Formula, Space group, Case, Method, Remark, Result, experiment
In₃GaN₄, No. 8, "neutral V_N (site 3 of 8), supercell of 32 atoms", DFT (r2SCAN), -, mean outward shift of the defect site's first shell of neighbours -0.024 Å; largest shift of a host atom 0.324 Å, -
Rh₂Co₅, No. 166, -, SevenNet-l3i5 (machine-learned potential), -, formation energy 0.06 eV/atom, -
wurtz-stannite Ag₂CdSiS₄, -, -, TPSSh, -, theoretical widest gap near the Fermi level 1.967 eV; theoretical gap between filled and empty levels 1.967 eV, "band gap = 2.56 eV (powder, diffuse reflectance)"
Pb2CdSeTe2, C2/m, "neutral Pb vacancy (next to 1 Se and 5 Te), 36-atom cell", hybrid DFT (HSE06), -, theoretical gap between filled and empty levels 0.000 eV, -
Al₅Ge, No. 65, "neutral V_Ge, supercell of 36 atoms, under germanium-rich conditions", hybrid DFT (HSE06), doubtful: it includes the strain energy of another functional's geometry, formation energy 0.17 eV, -
mu-phase Ta₇Ni₆(101̄1) slab, -, 8.3 Å slab, r²SCAN+rVV10, -, density of states within about 0.2 eV of the Fermi level 1.014 states/eV per atom, -
LaCoPdSb₂(110) slab, No. 129, 6.8 Å slab, vdW-DF2, -, work function 3.89 eV, -
MoTlOCl₄, No. 5, "2D slab, 1 layer thick", DFT (LDA), doubtful, theoretical band gap 0.00 eV, -
Hg3ZnSe4, I-42m, -, PET-OMat-S (machine-learned potential), -, shear modulus (Hill average) 16.82 GPa; Young's modulus (Hill average) 44.84 GPa; elastic constant C11 57.62 GPa; elastic constant C12 38.46 GPa; elastic constant C13 38.22 GPa; elastic constant C33 57.03 GPa, -
In₅Se₆, No. 12, -, DFT-PBEsol, -, density of states within about 0.4 eV of the Fermi level 0.254 states/eV per atom, -
SrCaSiGeN₂, No. 6, -, PET-OMat-S (machine-learned potential), doubtful: the cell and its end members may not have kept one structure, energy of mixing from SrCaGe2N2 and SrCaSi2N2 in the P21/m structure 18.16 meV/atom, -
CaMg₆Cu₆, No. 191, "neutral V_Mg (12-fold site), supercell of 39 atoms", DFT-PBEsol, -, density of states within about 0.4 eV of the Fermi level 0.406 states/eV per atom, -
La₂Rh₄AgAs₃, No. 21, "Cu_Rh (site 2 of 3), 1 of 12 replaced", hybrid DFT (HSE06), -, density of states within about 0.4 eV of the Fermi level 0.393 states/eV per atom, -
tetragonal yttrium orthoniobate, No. 88, "Te_Nb, 1 of 10 replaced", hybrid DFT (HSE06), -, lattice constant a 5.196 Å; lattice constant c 11.00 Å; mean distance from the doped site to its 4 nearest neighbours 1.937 Å; change in volume per atom 0.512 %, -
AgAuSb2Te2, Cm, -, hybrid DFT (HSE06), doubtful: it relaxed to a cell whose proportions differ from the given one's by over 8%, volume 28.8 Å³/atom, -
NiAg₇, No. 225, "Cu_Ag (next to 12 Ag), 1 of 28 replaced", DFT (r2SCAN), -, substitution energy 0.27 eV, -
HfPt₂NiSi₄, No. 6, "Pd_Pt (9-fold site), 1 of 8 replaced", hybrid DFT (HSE06), -, density of states within about 0.4 eV of the Fermi level 0.250 states/eV per atom, -
Ta3W2Mo, P4/mmm, -, BLYP, -, density of states within about 0.4 eV of the Fermi level 0.747 states/eV per atom, -
FeCo4, -, "(0001) film, about 8 Å thick ({111} on the underlying cubic axes), with Pt for the outermost Co", rev-vdW-DF2+SOC, -, net magnetic moment 1.53 μB/atom, -
Ta3Al2C, P4132, "Ni substituting for Al, 1 in 16", r²SCAN+rVV10, doubtful, substitution energy -0.49 eV, -
Hg3STe2, Imm2, "(010) surface, 20.1 Å film", hybrid DFT (HSE06), -, ionization energy 5.31 eV, -
TaRu2Rh, P4/mmm, "neutral Ru-on-Rh antisite, 32-atom cell", DFT-PBEsol, -, density of states within about 0.4 eV of the Fermi level 0.958 states/eV per atom, -
Hf₂CuGe, -, "(010) slab, ~8 Å thick, indexed on the ordered crystal's axes", WC, -, work function 3.79 eV, -
BaAl2Te4, P4/nbm, -, DFT (r2SCAN), -, theoretical band gap 2.03 eV, -